Calculated properties

IrCo2 in P-3m1, +2.4% uniaxial strain along [0001] by GGA-PBEsol (remark: not the ground state) -> cell length a 2.585 Å, lattice constant c 6.281 Å, mass per unit volume 14.16 g/cc, average nearest-neighbor distance 2.494 Å, shortest bond length from Ir to its first coordination sphere 2.585 Å, distance from Ir to its farthest first-shell neighbor 2.634 Å
Ti2MoVSi4 in Pmm2, (010) biaxial strain, ε = -1.5% by GGA-PBE -> cell length a 2.894 Å, length of lattice vector b 8.108 Å, lattice constant c 4.851 Å, mass per unit volume 5.178 g/cc, average nearest-neighbor distance 2.580 Å, shortest bond length from Ti to its first coordination sphere 2.647 Å
K3CoNi2F9 in C2/m by PBE+U -> cell length a 5.780 Å, length of lattice vector b 5.781 Å, lattice constant c 12.25 Å, β (conventional cell) 90.00 deg
Ta2NbCN2 in Pm by GGA-PBE -> cell length a 5.223 Å, length of lattice vector b 2.935 Å, lattice constant c 5.300 Å, mass per unit volume 11.61 g/cc, average nearest-neighbor distance 2.098 Å, β (conventional cell) 119.4 deg
SnMoSe4 in P3m1 by rev-vdW-DF2 -> cell length a 3.628 Å, lattice constant c 12.32 Å, mass per unit volume 6.274 g/cc, average nearest-neighbor distance 2.642 Å
TiWO5 in Pmc21, +1% biaxial strain in the (001) plane by GGA-PBE -> cell length a 3.527 Å, length of lattice vector b 5.629 Å, lattice constant c 11.87 Å, mass per unit volume 4.392 g/cc, average nearest-neighbor distance 1.819 Å, shortest bond length from W to its first coordination sphere 1.750 Å
HgPBr in Cm, (001) biaxial strain, ε = +1.5% by PBE+D3(BJ) -> cell length a 7.739 Å, length of lattice vector b 4.447 Å, lattice constant c 5.725 Å, mass per unit volume 5.896 g/cc, average nearest-neighbor distance 2.397 Å, shortest bond length from Hg to its first coordination sphere 2.582 Å
CuAlCl2Br2 in Cm, +2% uniaxial strain along [010] by PBE+D3(BJ) -> cell length a 12.02 Å, length of lattice vector b 3.648 Å, lattice constant c 6.516 Å, mass per unit volume 3.789 g/cc, average nearest-neighbor distance 2.385 Å, shortest bond length from Cl to its first coordination sphere 2.250 Å
sodium lutetium sulfide in R-3m by GGA-PBEsol -> cell length a 3.852 Å, lattice constant c 19.76 Å, mass per unit volume 5.142 g/cc, average nearest-neighbor distance 2.720 Å [experiment: a = 3.885, c = 19.87 Å (α-NaFeO2 type, X-ray diffraction)]
Ge2As2Te5 in P-3m1, +3% [11-20] uniaxial strain by rev-vdW-DF2 -> cell length a 4.165 Å, lattice constant c 16.43 Å, mass per unit volume 6.172 g/cc, average nearest-neighbor distance 2.915 Å, shortest bond length from Ge to its first coordination sphere 2.959 Å, distance from Ge to its farthest first-shell neighbor 3.004 Å [experiment: unstrained Ge2As2Te5 (trigonal, P-3m1): a = 4.084, c = 17.01 Å, density 6.3 g/cm³ (X-ray density)]
WO3 in Pbca by r²SCAN (remark: doubtful) -> cell length a 7.442 Å, average nearest-neighbor distance 1.801 Å, minimum W–neighbor distance d_min 1.778 Å
chalcopyrite MgSiN2 in I-42d by GGA-PBE -> cell length a 4.628 Å, lattice constant c 8.082 Å, mass per unit volume 3.085 g/cc, average nearest-neighbor distance 1.850 Å, shortest bond length from N to its first coordination sphere 1.764 Å, distance from N to its farthest first-shell neighbor 1.764 Å [experiment: MgSiN2 (Pna21): density 3.12 g/cm³ (X-ray density, X-ray powder diffraction)]
Si3Ge2Sn in P3m1 by GGA-PBE -> cell length a 4.063 Å, lattice constant c 10.02 Å, mass per unit volume 4.034 g/cc, average nearest-neighbor distance 2.456 Å
MoReS3Se in P3m1 by PBE+D3(BJ) -> cell length a 3.133 Å, lattice constant c 12.32 Å, mass per unit volume 7.248 g/cc, average nearest-neighbor distance 2.417 Å, shortest bond length from Re to its first coordination sphere 2.363 Å, distance from Re to its farthest first-shell neighbor 2.583 Å
Co2Cu in P-3m1, (0001) biaxial strain, ε = -1.5% by GGA-PBEsol -> cell length a 2.428 Å, lattice constant c 6.160 Å, mass per unit volume 9.582 g/cc, average nearest-neighbor distance 2.400 Å, shortest bond length from Co to its first coordination sphere 2.387 Å, distance from Co to its farthest first-shell neighbor 2.536 Å
rhodochrosite (manganese carbonate) in R-3c by r²SCAN -> cell length a 4.775 Å, lattice constant c 15.51 Å, mass per unit volume 3.739 g/cc, average nearest-neighbor distance 1.470 Å, shortest bond length from O to its first coordination sphere 1.292 Å, distance from O to its farthest first-shell neighbor 1.292 Å [experiment: a = 4.768, c = 15.635 Å (calcite-type, crystal structure refinement from earlier work), density 3.6 g/cm³ (rhodochrosite, mean specific gravity of gem material)]